Computed values

- cubic GeTe, under an applied pressure of 2 GPa: DFT (LDA) mean atomic volume 24.2 Å³/atom; vs measured: GeTe (Fm-3m) at ambient pressure: volume 27.27 Å³/atom (diffraction)
- Y₃Ru₂In intermetallic (P4/mmm), ε_[100] = -1%, uniaxial: hybrid DFT (HSE06) mean atomic volume 21.7 Å³/atom
- SnZnSSe (P2/m): MS-B86bl mean atomic volume 21.8 Å³/atom
- TlCrO2Cl2 (Pmm2), no spin: SCAN+rVV10 mean atomic volume 18.6 Å³/atom
- Pb₂SSe (P3m1): DFT-PBEsol mean atomic volume 33.1 Å³/atom
- CClF₃ (Cmc2₁): BEEF-vdW mean atomic volume 16.9 Å³/atom
- Mg4In4Ge (Cm): DFT (r2SCAN) mean atomic volume 22.8 Å³/atom
- LaPd₂Al₂ intermetallic (P4/nmm), +1% equibiaxial strain in (001): DFT-PBEsol mean atomic volume 19.3 Å³/atom
- C28H24N2O4S4 (P-1), at 2 GPa: PET-MAD-S 1.6+D3(BJ) (machine-learned potential) mean atomic volume 9.1 Å³/atom; vs measured: C28H24N2O4S4 (P-1) at ambient pressure: volume 10.78 Å³/atom (296 K, diffraction)
- Sr3Cu2Fe2O5S2 (I4/mmm), +2% biaxial strain in the (001) plane: DFT (r2SCAN) mean atomic volume 14.8 Å³/atom
- B19 MoPt, ε_[100] = -1%, uniaxial: hybrid DFT (HSE06) mean atomic volume 14.8 Å³/atom
- ScPd₆Bi intermetallic (P4/mmm): SevenNet-l3i5 (machine-learned potential) mean atomic volume 17.0 Å³/atom